Calculated properties

Within MACE-MPA-0+D3(BJ) (machine-learned potential), CsRbLi2Mg2O4 [Cm] is found to have a bulk modulus B of 49 GPa.
CaAl3Au4 [P4/mmm] was studied in PBEsol, where its bulk modulus B equals 103 GPa.
Within HSE06+D3(BJ), NbZrSe2Te2 [P2/m] is found to have a bulk modulus B of 46 GPa.
HgMgLi2N2 [R3m] was studied in BEEF-vdW, where its bulk modulus B equals 82 GPa.
CuZnHf2 [P4/mmm] was studied in PBEsol, where its bulk modulus B equals 133 GPa.
Ba3P2O2S6 [P-3m1] was studied in MACE-MPA-0+D3(BJ) (machine-learned potential), where its bulk modulus B equals 37 GPa.
Within MACE-MPA-0 (machine-learned potential), NbCaO3 [Imma] is found to have a bulk modulus B of 182 GPa.
SnMg4S3Se2 [Imm2] was studied in r2SCAN, where its bulk modulus B equals 68 GPa.
Within PET-MAD-S 1.6 (machine-learned potential), SnGe2Si2 [Cm] is found to have a bulk modulus B of 67 GPa.
HfTi3C2N2 [Cmmm] was studied in MACE-MPA-0 (machine-learned potential), where its bulk modulus B equals 282 GPa.
Mo6Ti [R-3m] was studied in PET-OMat-S (machine-learned potential), where its bulk modulus B equals 230 GPa.
Within PBEsol, CaN2 [I4/mmm] is found to have a bulk modulus B of 92 GPa. Experiment gives CaN2 (I4/mmm) a bulk modulus of 89 GPa (298 K, synchrotron powder XRD in a diamond-anvil cell).